Computed values

According to SCAN, cubic perovskite lead zirconate (at a pressure of 2 GPa) has a volume of 14.2 Å³ per atom. Experiment gives PbZrO3 (Pbam) at ambient pressure a volume of 14.27 Å³/atom (100 K, diffraction).

According to DFT (PBE), HfO8Sn3 [Cmmm] has a volume of 12.7 Å³ per atom.